Relaxed structures from a DFT study of interstitial Ag in LiTaO3 (R3c)

They can include metastable forms and reference structures, such as a clean host or a free molecule. Learned potentials proposed many of the starting structures, and made any amorphous part.

A periodic cell (AgLi38O114Ta38, charge +3, atomic moments summing to 1.8 μB), relaxed in r2SCAN with forces of up to 0.12 eV/Å left:
191
Lattice="7.706 10.3812 4.6005 12.8434 -1.483 -4.6005 -5.1374 11.8642 -4.6005" pbc="T T T"
Li 7.715 10.383 -9.144
O 8.345 8.939 -7.527
O 6.137 10.533 -7.535
O 8.619 11.654 -7.539
Li 10.242 8.866 -6.914
Li 7.67 13.332 -6.862
Li 5.143 8.887 -6.848
Ta 10.267 5.912 -6.179
Ta 7.676 10.378 -6.196
Ta 10.289 14.72 -6.212
Ta 2.562 10.39 -6.092
O 12.178 2.982 -5.231
O 9.255 4.588 -5.233
O 6.792 5.717 -5.223
O 11.911 5.698 -5.234
O 4.502 7.461 -5.23
O 9.632 7.455 -5.227
O 1.568 9.043 -5.198
O 6.701 9.052 -5.229
O 11.85 9.059 -5.223
O -0.924 10.161 -5.228
O 4.221 10.18 -5.197
O 9.351 10.174 -5.237
O 1.904 11.915 -5.194
O 7.067 11.909 -5.226
O 12.182 11.916 -5.23
O 4.126 13.506 -5.221
O 9.28 13.482 -5.214
O 6.792 14.603 -5.239
O 11.915 14.627 -5.224
O 9.633 16.362 -5.245
O 11.845 17.962 -5.244
Li 10.235 2.945 -4.574
Li 2.573 7.397 -4.575
Li 7.705 7.4 -4.585
Li 12.816 7.362 -4.627
Li -0.014 11.863 -4.601
Li 5.132 11.863 -4.58
Li 7.684 16.296 -4.581
Li 12.863 16.3 -4.58
Li 10.271 11.857 -4.541
Ta 10.264 0.004 -3.889
Ta 7.711 4.436 -3.872
Ta 12.802 4.367 -3.933
Ta -0.017 8.881 -3.868
Ta 5.148 8.882 -3.869
Ta 10.25 8.935 -3.94
Ta -2.609 13.338 -3.939
Ta 7.703 13.344 -3.873
Ta 12.846 13.349 -3.88
Ta 2.565 13.371 -3.868
Ta 15.413 17.775 -3.862
Ta 10.279 17.791 -3.796
O 13.434 5.986 -2.982
O 8.636 -0.231 -2.891
O 5.799 1.522 -2.931
O 10.906 1.517 -2.931
O 3.579 3.117 -2.937
O 8.71 3.112 -2.924
O 13.842 3.127 -2.913
O 6.056 4.235 -2.933
O 11.183 4.228 -2.932
O 3.211 5.971 -2.93
O 8.354 5.971 -2.924
O 0.993 7.561 -2.925
O 6.151 7.562 -2.92
O 11.273 7.58 -2.942
O -1.668 8.675 -2.928
O 3.49 8.676 -2.934
O 8.631 8.692 -2.93
O 13.83 8.683 -2.91
O 0.626 10.427 -2.93
O 5.789 10.427 -2.93
O 10.916 10.428 -2.939
O 16.013 10.367 -2.914
O -1.589 12.017 -2.942
O 3.573 12.032 -2.934
O 8.714 12.025 -2.921
O 13.841 12.018 -2.926
O 6.056 13.15 -2.924
O 11.194 13.138 -2.921
O 16.328 13.104 -2.931
O 0.905 13.154 -2.932
O -1.917 14.863 -2.925
O 3.217 14.892 -2.919
O 8.356 14.886 -2.944
O 13.483 14.879 -2.927
O 1.012 16.479 -2.929
O 6.149 16.47 -2.934
O 11.259 16.462 -2.915
O 16.399 16.456 -2.919
O 3.497 17.591 -2.927
O 8.618 17.609 -2.927
O 13.744 17.582 -2.943
O 10.92 19.322 -2.889
Li 2.566 10.373 -2.473
Li 7.719 1.482 -2.259
Li -0.009 5.921 -2.316
Li 5.144 5.917 -2.328
Li 10.249 5.894 -2.286
Li 7.703 10.395 -2.299
Li 12.834 10.395 -2.303
Li 0.033 14.836 -2.284
Li 5.131 14.845 -2.275
Li 15.412 14.818 -2.266
Ag 15.417 5.938 -2.176
Li 10.267 14.815 -2.248
Li 7.697 19.291 -2.249
Ta -0.011 2.925 -1.613
Ta 5.144 2.963 -1.587
Ta 10.271 2.956 -1.575
Ta 2.574 7.374 -1.608
Ta 7.738 7.431 -1.602
Ta 12.728 7.452 -1.633
Ta 18.077 7.484 -1.617
Li 15.414 8.938 -1.589
Ta -0.078 11.889 -1.644
Ta 5.153 11.88 -1.607
Ta 10.299 11.866 -1.59
Ta 15.404 11.872 -1.591
Ta 2.57 16.325 -1.577
Ta 7.695 16.302 -1.575
Ta 12.862 16.304 -1.564
Ta 5.142 20.738 -1.585
O 14.528 7.289 -0.663
O 1.893 8.936 -0.659
O 4.142 10.524 -0.663
O 1.639 11.727 -0.679
O 1.922 0.047 -0.637
O 4.126 1.648 -0.634
O 1.637 2.766 -0.622
O 6.789 2.759 -0.628
O 4.506 4.503 -0.638
O 9.645 4.498 -0.628
O 1.563 6.083 -0.623
O 6.727 6.09 -0.623
O 11.866 6.092 -0.625
O 4.206 7.215 -0.616
O 9.374 7.205 -0.637
O 7.065 8.937 -0.619
O 12.183 8.947 -0.626
O 17.229 8.925 -0.632
O 14.466 10.447 -0.638
O 9.283 10.536 -0.624
O 19.527 10.511 -0.642
O 11.95 11.637 -0.639
O 17.053 11.639 -0.632
O 6.786 11.65 -0.631
O 4.488 13.383 -0.625
O 9.635 13.382 -0.626
O 14.754 13.371 -0.617
O 1.553 15.007 -0.626
O 6.696 14.979 -0.631
O 11.836 14.989 -0.63
O 4.215 16.102 -0.619
O 9.349 16.092 -0.634
O 7.059 17.835 -0.629
O 1.925 17.869 -0.644
O 4.124 19.442 -0.621
O 1.654 20.589 -0.607
Li 7.737 4.432 0.02
Li 2.588 4.461 -0.01
Li 5.132 8.9 -0.012
Li 7.705 13.343 0.013
Li 2.569 13.413 0.016
Li 12.834 13.355 0.032
Li 5.139 17.791 0.028
Li 10.275 8.893 0.06
Li 15.435 8.913 0.472
Ta 2.508 10.448 0.48
Ta 5.21 5.931 0.657
Ta 10.277 5.925 0.719
Ta 7.745 10.371 0.678
Ta 12.859 10.384 0.728
Ta 5.135 14.824 0.71
Ta 10.267 14.81 0.711
O 3.5 5.666 1.622
O 5.748 7.473 1.684
O 10.919 7.464 1.672
O 8.711 9.053 1.668
O 13.867 9.056 1.693
O 3.568 9.153 1.658
O 6.061 10.194 1.673
O 11.217 10.163 1.674
O 8.359 11.899 1.671
O 6.145 13.496 1.664
O 8.622 14.609 1.675
O 5.77 16.349 1.673
Li 7.73 7.395 2.333
Li 5.115 11.903 2.275
Li 10.301 11.854 2.295

A periodic cell (AgLi38O114Ta38, charge +2, atomic moments summing to 0.9 μB), relaxed in r2SCAN with forces of up to 0.11 eV/Å left:
191
Lattice="7.706 10.3812 4.6005 12.8434 -1.483 -4.6005 -5.1374 11.8642 -4.6005" pbc="T T T"
Li 7.711 10.383 -9.151
O 8.601 11.64 -7.551
O 8.341 8.932 -7.528
O 6.126 10.525 -7.541
Li 5.135 8.889 -6.861
Li 10.242 8.868 -6.887
Li 7.68 13.329 -6.873
Ta 10.263 5.916 -6.186
Ta 7.688 10.375 -6.192
Ta 10.279 14.755 -6.202
Ta 2.563 10.386 -6.096
O 9.626 16.37 -5.263
O 11.826 17.978 -5.27
O 12.182 2.988 -5.233
O 9.256 4.588 -5.243
O 6.784 5.719 -5.234
O 11.91 5.695 -5.249
O 4.495 7.464 -5.229
O 9.637 7.454 -5.227
O 1.567 9.039 -5.198
O 6.697 9.046 -5.232
O 11.852 9.059 -5.225
O -0.925 10.158 -5.23
O 4.22 10.183 -5.192
O 9.35 10.168 -5.244
O 1.903 11.911 -5.192
O 7.058 11.904 -5.23
O 12.184 11.912 -5.234
O 4.122 13.505 -5.227
O 9.273 13.474 -5.223
O 6.788 14.605 -5.246
O 11.909 14.624 -5.218
Li 10.241 2.944 -4.578
Li 2.571 7.397 -4.579
Li 7.708 7.404 -4.584
Li 12.812 7.364 -4.58
Li 10.268 11.849 -4.559
Li -0.016 11.86 -4.599
Li 5.133 11.866 -4.581
Li 7.695 16.291 -4.588
Li 12.835 16.313 -4.583
Ta 10.262 -0.005 -3.888
Ta 7.711 4.444 -3.883
Ta 12.802 4.386 -3.926
Ta -0.019 8.883 -3.871
Ta 5.152 8.883 -3.872
Ta 10.267 8.914 -3.909
Ta -2.61 13.335 -3.923
Ta 7.708 13.342 -3.888
Ta 12.84 13.349 -3.885
Ta 2.562 13.368 -3.87
Ta 10.258 17.821 -3.853
Ta 15.412 17.777 -3.873
O 13.39 6.011 -2.991
O -1.59 11.992 -2.953
O 1.054 16.46 -2.954
O 8.63 -0.229 -2.895
O 5.801 1.526 -2.947
O 10.902 1.514 -2.937
O 3.576 3.115 -2.945
O 8.709 3.116 -2.932
O 13.843 3.13 -2.922
O 6.059 4.228 -2.949
O 11.18 4.229 -2.936
O 3.206 5.971 -2.932
O 8.359 5.977 -2.938
O 0.989 7.56 -2.922
O 6.146 7.557 -2.921
O 11.282 7.605 -2.92
O -1.671 8.679 -2.931
O 3.493 8.674 -2.929
O 8.626 8.693 -2.934
O 13.84 8.687 -2.902
O 0.631 10.424 -2.932
O 5.793 10.423 -2.93
O 10.912 10.441 -2.946
O 16.013 10.385 -2.931
O 3.573 12.03 -2.94
O 8.704 12.025 -2.922
O 13.831 12.017 -2.929
O 6.051 13.147 -2.935
O 11.187 13.146 -2.926
O 16.326 13.11 -2.936
O 0.898 13.156 -2.941
O -1.943 14.803 -2.889
O 3.227 14.882 -2.917
O 8.354 14.882 -2.948
O 13.478 14.877 -2.929
O 6.147 16.467 -2.936
O 11.265 16.493 -2.944
O 16.399 16.454 -2.928
O 3.504 17.594 -2.922
O 8.621 17.596 -2.929
O 13.747 17.588 -2.946
O 10.914 19.324 -2.886
Li 2.57 10.377 -2.441
Li 7.716 1.479 -2.275
Li -0.015 5.919 -2.304
Li 5.145 5.901 -2.313
Li 10.277 5.922 -2.283
Ag 15.435 5.932 -2.346
Li 7.708 10.384 -2.29
Li 12.827 10.391 -2.304
Li 0.012 14.841 -2.285
Li 5.136 14.841 -2.278
Li 10.272 14.839 -2.298
Li 15.403 14.817 -2.271
Li 7.701 19.287 -2.265
Ta -0.012 2.929 -1.609
Ta 5.146 2.947 -1.601
Ta 10.266 2.956 -1.578
Ta 2.574 7.375 -1.611
Ta 7.733 7.421 -1.6
Ta 12.795 7.452 -1.572
Ta 18.058 7.463 -1.615
Li 15.416 8.927 -1.581
Ta -0.084 11.885 -1.646
Ta 5.156 11.885 -1.617
Ta 10.29 11.869 -1.596
Ta 15.402 11.872 -1.596
Ta 2.568 16.32 -1.582
Ta 7.698 16.303 -1.583
Ta 12.847 16.314 -1.582
Ta 5.138 20.74 -1.586
O 4.523 4.503 -0.685
O 1.894 8.939 -0.66
O 4.133 10.527 -0.682
O 1.64 11.729 -0.693
O 1.912 0.036 -0.646
O 4.12 1.644 -0.638
O 1.637 2.758 -0.624
O 6.79 2.753 -0.635
O 9.641 4.496 -0.629
O 1.567 6.089 -0.615
O 6.735 6.077 -0.64
O 11.864 6.09 -0.627
O 4.201 7.204 -0.61
O 9.372 7.202 -0.64
O 7.063 8.934 -0.624
O 17.23 8.925 -0.639
O 12.154 8.97 -0.639
O 9.279 10.538 -0.631
O 14.459 10.453 -0.643
O 19.524 10.516 -0.644
O 6.781 11.648 -0.632
O 17.047 11.64 -0.638
O 11.942 11.656 -0.641
O 4.488 13.383 -0.629
O 9.623 13.381 -0.622
O 14.755 13.378 -0.629
O 1.554 15.004 -0.625
O 6.697 14.975 -0.636
O 11.83 14.996 -0.637
O 4.217 16.1 -0.625
O 9.346 16.098 -0.631
O 7.059 17.834 -0.628
O 1.916 17.862 -0.648
O 4.124 19.433 -0.628
O 1.652 20.586 -0.62
O 14.462 7.371 -0.537
Li 2.609 4.449 0.006
Li 7.731 4.432 0.021
Li 5.125 8.894 -0.007
Li 10.265 8.893 0.04
Li 7.699 13.339 0.019
Li 2.567 13.405 0.017
Li 12.837 13.359 0.02
Li 5.137 17.788 0.022
Li 15.396 8.902 0.479
Ta 2.509 10.456 0.478
Ta 5.198 5.903 0.663
Ta 10.277 5.926 0.717
Ta 7.736 10.37 0.682
Ta 12.843 10.381 0.717
Ta 5.135 14.825 0.703
Ta 10.263 14.807 0.703
O 3.575 5.496 1.594
O 3.581 9.193 1.641
O 5.737 7.462 1.676
O 10.926 7.464 1.665
O 8.712 9.047 1.658
O 13.85 9.078 1.712
O 6.067 10.191 1.674
O 11.21 10.171 1.675
O 8.355 11.901 1.67
O 6.142 13.498 1.663
O 8.622 14.611 1.675
O 5.77 16.35 1.666
Li 7.717 7.397 2.322
Li 5.116 11.895 2.278
Li 10.287 11.854 2.311

A periodic cell (AgLi38O114Ta38, charge +5), relaxed in r2SCAN with forces of up to 0.11 eV/Å left:
191
Lattice="7.706 10.3812 4.6005 12.8434 -1.483 -4.6005 -5.1374 11.8642 -4.6005" pbc="T T T"
Li 7.708 10.375 -9.141
O 8.338 8.948 -7.538
O 6.144 10.543 -7.544
O 8.63 11.672 -7.541
Li 10.241 8.857 -6.948
Li 7.665 13.339 -6.862
Li 5.163 8.893 -6.848
Ta 10.315 14.659 -6.265
Ta 10.282 5.909 -6.172
Ta 7.663 10.389 -6.211
Ta 2.564 10.408 -6.091
O 9.633 16.43 -5.32
O 11.789 17.928 -5.323
O 12.186 2.975 -5.225
O 9.265 4.59 -5.228
O 6.801 5.712 -5.225
O 11.928 5.714 -5.199
O 4.509 7.457 -5.237
O 9.635 7.458 -5.238
O 1.571 9.053 -5.208
O 6.707 9.063 -5.234
O 11.853 9.064 -5.24
O -0.931 10.162 -5.234
O 4.225 10.18 -5.207
O 9.358 10.184 -5.248
O 1.907 11.925 -5.197
O 7.08 11.921 -5.229
O 12.175 11.93 -5.248
O 4.135 13.513 -5.217
O 9.29 13.513 -5.217
O 6.8 14.601 -5.246
O 11.911 14.645 -5.231
Li 12.818 7.396 -4.719
Li 10.226 2.94 -4.587
Li 2.575 7.401 -4.579
Li 7.707 7.402 -4.603
Li -0.01 11.867 -4.622
Li 5.138 11.86 -4.58
Li 7.65 16.299 -4.598
Li 12.886 16.273 -4.595
Li 10.271 11.874 -4.539
Ta 12.813 4.33 -3.969
Ta 10.248 8.961 -3.989
Ta -2.63 13.324 -3.987
Ta 10.266 0.017 -3.902
Ta 7.715 4.432 -3.872
Ta -0.015 8.885 -3.877
Ta 5.149 8.885 -3.878
Ta 2.575 13.378 -3.872
Ta 7.693 13.353 -3.866
Ta 12.856 13.354 -3.895
Ta 15.417 17.768 -3.854
Ta 10.281 17.793 -3.725
O 11.276 7.537 -2.99
O -1.598 12.031 -2.956
O -1.881 14.895 -2.969
O 8.364 14.908 -2.963
O 13.728 17.58 -2.961
O 8.646 -0.223 -2.895
O 5.799 1.526 -2.921
O 10.912 1.526 -2.948
O 3.59 3.133 -2.933
O 8.727 3.114 -2.931
O 13.865 3.121 -2.93
O 6.064 4.245 -2.918
O 11.225 4.243 -2.922
O 3.211 5.977 -2.941
O 8.354 5.97 -2.924
O 13.595 5.965 -2.946
O 1 7.567 -2.937
O 6.162 7.571 -2.927
O -1.659 8.666 -2.927
O 3.492 8.677 -2.944
O 8.644 8.696 -2.942
O 13.811 8.677 -2.923
O 16.013 10.321 -2.91
O 0.619 10.436 -2.938
O 5.777 10.431 -2.93
O 10.925 10.412 -2.94
O 3.569 12.035 -2.924
O 8.725 12.033 -2.931
O 13.85 12.017 -2.942
O 6.06 13.149 -2.913
O 11.203 13.131 -2.928
O 16.326 13.093 -2.937
O 0.909 13.155 -2.937
O 3.21 14.904 -2.923
O 13.485 14.881 -2.936
O 11.249 16.441 -2.916
O 0.984 16.511 -2.918
O 6.155 16.476 -2.945
O 16.404 16.462 -2.908
O 3.497 17.589 -2.943
O 8.613 17.633 -2.928
O 10.946 19.327 -2.904
Li 2.552 10.364 -2.504
Li 0.013 5.92 -2.353
Li 5.14 5.94 -2.36
Li 7.723 1.491 -2.271
Li 10.239 5.872 -2.3
Li 7.696 10.408 -2.336
Li 12.841 10.407 -2.308
Li 0.068 14.839 -2.301
Li 5.127 14.845 -2.281
Li 10.263 14.8 -2.253
Li 15.421 14.816 -2.271
Li 7.692 19.309 -2.251
Ag 15.416 5.94 -2.044
Ta 12.666 7.465 -1.69
Ta -0.099 11.91 -1.678
Ta -0.013 2.904 -1.645
Ta 5.144 2.981 -1.578
Ta 10.28 2.955 -1.581
Ta 2.577 7.379 -1.622
Ta 7.766 7.449 -1.635
Li 15.393 8.954 -1.604
Ta 5.142 11.872 -1.601
Ta 10.316 11.876 -1.608
Ta 15.397 11.872 -1.597
Ta 2.573 16.338 -1.587
Ta 7.685 16.297 -1.571
Ta 12.876 16.297 -1.56
Ta 5.144 20.725 -1.601
O 9.387 7.213 -0.651
O 14.572 7.235 -0.739
O 1.888 8.946 -0.683
O 19.526 10.5 -0.658
O 17.056 11.628 -0.652
O 1.627 11.737 -0.682
O 1.932 17.881 -0.65
O 1.917 0.054 -0.648
O 4.128 1.654 -0.641
O 1.636 2.772 -0.637
O 6.788 2.77 -0.621
O 4.488 4.514 -0.6
O 9.655 4.506 -0.643
O 1.561 6.081 -0.649
O 6.736 6.107 -0.617
O 11.877 6.094 -0.642
O 4.216 7.22 -0.642
O 7.068 8.939 -0.633
O 12.21 8.926 -0.627
O 17.216 8.909 -0.641
O 14.467 10.443 -0.644
O 4.139 10.512 -0.632
O 9.29 10.532 -0.632
O 6.785 11.649 -0.639
O 11.957 11.624 -0.643
O 4.486 13.382 -0.621
O 9.646 13.376 -0.629
O 14.758 13.362 -0.613
O 1.546 15.016 -0.642
O 6.691 14.978 -0.634
O 11.842 14.988 -0.632
O 4.21 16.109 -0.615
O 9.346 16.093 -0.641
O 7.06 17.837 -0.633
O 4.114 19.453 -0.624
O 1.627 20.586 -0.603
Li 2.564 4.455 -0.099
Li 5.155 8.888 -0.109
Li 7.751 4.432 0.01
Li 7.705 13.346 -0.008
Li 2.57 13.43 -0.002
Li 12.83 13.355 0.036
Li 5.143 17.801 0.029
Li 10.293 8.891 0.061
Ta 2.466 10.467 0.446
Li 15.476 8.96 0.469
Ta 5.246 5.966 0.622
Ta 7.774 10.368 0.633
Ta 10.28 5.922 0.703
Ta 12.871 10.395 0.733
Ta 5.129 14.832 0.706
Ta 10.27 14.815 0.704
O 6.028 10.215 1.636
O 3.445 5.824 1.663
O 5.751 7.498 1.672
O 10.913 7.468 1.665
O 3.477 9.026 1.69
O 13.889 9.048 1.673
O 8.697 9.058 1.667
O 11.223 10.157 1.663
O 8.356 11.892 1.662
O 6.145 13.504 1.662
O 8.625 14.601 1.668
O 5.775 16.345 1.686
Li 7.736 7.386 2.332
Li 5.099 11.935 2.256
Li 10.317 11.859 2.259
Ta 5.276 9.023 2.933

A periodic cell (AgLi38O114Ta38, charge +4, atomic moments summing to 0.9 μB), relaxed in r2SCAN:
191
Lattice="7.706 10.3812 4.6005 12.8434 -1.483 -4.6005 -5.1374 11.8642 -4.6005" pbc="T T T"
Li 7.707 10.375 -9.139
O 8.342 8.941 -7.534
O 6.144 10.538 -7.541
O 8.628 11.661 -7.541
Li 10.243 8.856 -6.923
Li 7.672 13.336 -6.863
Li 5.163 8.892 -6.846
Ta 10.324 14.676 -6.264
Ta 10.285 5.91 -6.174
Ta 7.68 10.383 -6.202
Ta 2.568 10.401 -6.089
O 9.639 16.439 -5.343
O 11.79 17.95 -5.321
O 12.193 2.982 -5.224
O 9.266 4.587 -5.234
O 6.796 5.714 -5.23
O 11.927 5.71 -5.207
O 4.508 7.459 -5.235
O 9.64 7.454 -5.232
O 1.572 9.048 -5.204
O 6.707 9.058 -5.233
O 11.857 9.061 -5.233
O -0.928 10.159 -5.231
O 4.226 10.184 -5.198
O 9.36 10.172 -5.243
O 1.909 11.919 -5.192
O 7.082 11.916 -5.229
O 12.181 11.923 -5.242
O 4.135 13.508 -5.219
O 9.287 13.515 -5.215
O 6.797 14.603 -5.243
O 11.917 14.637 -5.227
Li 10.238 2.939 -4.582
Li 2.577 7.398 -4.577
Li 7.712 7.403 -4.592
Li 12.823 7.385 -4.65
Li -0.007 11.863 -4.613
Li 5.143 11.863 -4.578
Li 7.669 16.298 -4.606
Li 12.863 16.289 -4.589
Li 10.271 11.864 -4.544
Ta 10.257 8.939 -3.954
Ta -2.621 13.317 -3.974
Ta 10.267 0.007 -3.894
Ta 12.818 4.35 -3.948
Ta 7.719 4.436 -3.877
Ta -0.01 8.88 -3.873
Ta 5.153 8.882 -3.875
Ta 2.575 13.374 -3.868
Ta 7.704 13.351 -3.872
Ta 12.855 13.35 -3.89
Ta 15.419 17.767 -3.859
Ta 10.271 17.814 -3.762
O 13.555 5.98 -2.953
O 11.297 7.557 -2.968
O -1.591 12.014 -2.955
O 8.365 14.903 -2.959
O 13.736 17.583 -2.958
O 8.641 -0.229 -2.895
O 5.808 1.524 -2.931
O 10.91 1.521 -2.943
O 3.591 3.124 -2.942
O 8.727 3.115 -2.932
O 13.861 3.116 -2.93
O 6.068 4.234 -2.933
O 11.219 4.242 -2.92
O 3.213 5.973 -2.936
O 8.362 5.972 -2.931
O 1.001 7.561 -2.933
O 6.161 7.565 -2.927
O -1.66 8.667 -2.929
O 3.495 8.676 -2.939
O 8.645 8.689 -2.936
O 13.822 8.684 -2.912
O 16.018 10.334 -2.91
O 0.625 10.431 -2.937
O 5.786 10.425 -2.927
O 10.924 10.419 -2.937
O 3.573 12.03 -2.926
O 8.724 12.03 -2.929
O 13.849 12.014 -2.938
O 6.063 13.145 -2.918
O 11.201 13.134 -2.926
O 16.329 13.094 -2.937
O 0.911 13.152 -2.936
O -1.89 14.85 -2.94
O 3.223 14.893 -2.917
O 13.486 14.879 -2.934
O 1.02 16.486 -2.934
O 6.154 16.472 -2.94
O 11.256 16.462 -2.938
O 16.405 16.459 -2.913
O 3.503 17.592 -2.931
O 8.616 17.619 -2.927
O 10.945 19.325 -2.888
Li 2.561 10.365 -2.483
Li 7.727 1.487 -2.27
Li 0.012 5.917 -2.332
Li 5.148 5.921 -2.335
Li 10.258 5.893 -2.294
Li 7.706 10.395 -2.323
Li 12.84 10.405 -2.306
Li 0.066 14.831 -2.294
Li 5.135 14.841 -2.278
Li 10.271 14.816 -2.264
Li 15.419 14.814 -2.269
Li 7.696 19.301 -2.248
Ag 15.419 5.954 -2.096
Ta -0.093 11.896 -1.665
Ta -0.008 2.914 -1.628
Ta 5.152 2.965 -1.588
Ta 10.277 2.955 -1.579
Ta 2.582 7.379 -1.616
Ta 7.75 7.427 -1.613
Ta 12.711 7.472 -1.636
Li 15.396 8.944 -1.59
Ta 5.149 11.873 -1.603
Ta 10.311 11.875 -1.601
Ta 15.403 11.87 -1.594
Ta 2.577 16.33 -1.583
Ta 7.691 16.297 -1.572
Ta 12.868 16.304 -1.57
Ta 5.147 20.726 -1.598
O 1.891 8.945 -0.677
O 19.528 10.506 -0.651
O 1.634 11.731 -0.683
O 1.914 0.045 -0.646
O 4.129 1.646 -0.643
O 1.643 2.768 -0.63
O 6.794 2.76 -0.624
O 4.513 4.506 -0.64
O 9.65 4.5 -0.634
O 1.568 6.085 -0.635
O 6.736 6.092 -0.629
O 11.872 6.093 -0.637
O 4.216 7.213 -0.631
O 9.385 7.207 -0.645
O 14.511 7.329 -0.615
O 7.071 8.936 -0.63
O 12.176 8.95 -0.625
O 17.225 8.914 -0.642
O 14.461 10.448 -0.641
O 4.143 10.514 -0.638
O 9.286 10.536 -0.628
O 11.954 11.638 -0.639
O 17.056 11.63 -0.645
O 6.787 11.65 -0.634
O 4.492 13.38 -0.621
O 9.639 13.379 -0.627
O 14.761 13.367 -0.621
O 1.553 15.01 -0.635
O 6.697 14.975 -0.633
O 11.837 14.992 -0.64
O 4.217 16.105 -0.615
O 9.349 16.094 -0.637
O 7.062 17.835 -0.632
O 1.928 17.872 -0.647
O 4.118 19.446 -0.625
O 1.633 20.583 -0.609
Li 2.596 4.467 -0.053
Li 5.152 8.882 -0.075
Li 7.739 4.433 0.015
Li 7.707 13.343 0.005
Li 2.573 13.422 0.005
Li 12.837 13.359 0.029
Li 5.146 17.796 0.029
Li 10.277 8.892 0.056
Li 15.44 8.929 0.47
Ta 2.482 10.463 0.458
Ta 5.22 5.936 0.648
Ta 7.764 10.369 0.648
Ta 10.28 5.921 0.709
Ta 12.863 10.391 0.733
Ta 5.135 14.828 0.708
Ta 10.273 14.813 0.705
O 3.508 5.67 1.615
O 6.033 10.202 1.641
O 5.748 7.483 1.673
O 10.919 7.466 1.666
O 3.489 9.056 1.679
O 8.702 9.054 1.666
O 13.875 9.058 1.691
O 11.219 10.164 1.673
O 8.355 11.893 1.669
O 6.148 13.502 1.666
O 8.629 14.602 1.672
O 5.78 16.344 1.683
Li 7.731 7.387 2.328
Li 5.109 11.924 2.267
Li 10.309 11.859 2.272
Ta 5.262 9.001 2.946

A periodic cell (AgLi16O48Ta16, charge +5), relaxed in r2SCAN with forces of up to 0.11 eV/Å left:
81
Lattice="5.1374 -8.8982 0 -5.1374 -8.8982 0 -5.1374 -2.9661 -9.201" pbc="T T T"
Li -2.656 -16.292 -9.169
Li -7.659 -16.232 -9.161
Li -5.099 -11.933 -9.172
Ag -0.006 -11.861 -8.653
Ta -5.143 -14.821 -8.467
Ta -7.542 -10.343 -8.49
Ta -2.685 -10.241 -8.483
Ta -5.196 -6.092 -8.498
O -4.135 -16.141 -7.489
O -6.791 -15.032 -7.489
O -1.669 -15.023 -7.484
O -4.501 -13.283 -7.493
O -6.708 -11.714 -7.476
O -4.198 -10.579 -7.456
O -7.077 -8.863 -7.461
O -1.902 -8.828 -7.486
O -4.145 -7.234 -7.469
O -4.234 -19.519 -7.413
O -1.536 -11.691 -7.409
O -4.523 -4.365 -7.414
Li -5.153 -17.741 -6.883
Li -7.665 -13.351 -6.855
Li -2.597 -13.375 -6.896
Li -5.139 -8.884 -6.893
Ta -2.64 -16.299 -6.157
Ta -5.112 -11.922 -6.154
Ta -2.535 -7.348 -6.155
Ta -0.007 -11.86 -5.831
O -3.628 -17.63 -5.187
O -3.476 -12.098 -5.17
O -5.8 -10.344 -5.242
O -3.56 -8.725 -5.246
O -6.079 -7.592 -5.238
O -3.195 -5.829 -5.189
O -3.231 -14.781 -5.145
O -6.132 -13.185 -5.139
O -0.933 -7.599 -5.137
O -0.954 -13.249 -5.043
O -0.733 -10.338 -5.047
O -3.464 -3.088 -5.046
Li -2.549 -19.19 -4.564
Li -5.144 -14.822 -4.642
Li -2.658 -10.381 -4.562
Li -5.085 -5.988 -4.554
Ta -5.147 -8.893 -4.092
Ta -2.602 -13.418 -3.817
Ta -0.052 -8.831 -3.818
Ta -2.497 -4.422 -3.811
O -1.582 -18.042 -2.893
O -1.953 -11.828 -2.855
O 0.999 -10.18 -2.854
O -4.126 -10.126 -2.902
O -4.577 -7.39 -2.899
O -1.62 -14.681 -2.772
O 0.95 -13.558 -2.847
O -4.25 -13.526 -2.842
O -1.643 -9.044 -2.774
O 0.672 -7.342 -2.848
O -1.572 -5.798 -2.845
O -1.881 -2.938 -2.778
Li -2.536 -16.372 -2.387
Li -5.095 -11.79 -2.412
Li -2.648 -7.393 -2.414
Li 0 -11.853 -2.205
Li -5.115 -8.875 -1.7
Ta 0.071 -14.765 -1.602
Ta -2.558 -10.472 -1.611
Ta 2.479 -10.332 -1.604
Ta -0.003 -5.929 -1.621
O -0.626 -13.307 -0.577
O -3.631 -11.67 -0.571
O 1.565 -11.661 -0.575
O -0.958 -10.589 -0.572
O 1.971 -8.805 -0.571
O -0.961 -7.286 -0.56
O -3.491 -6.187 -0.565
O 1.646 -6.075 -0.554
O -0.706 -4.418 -0.562
O -0.886 -16.304 -0.518
O -3.42 -8.866 -0.529
O -0.853 -1.501 -0.518
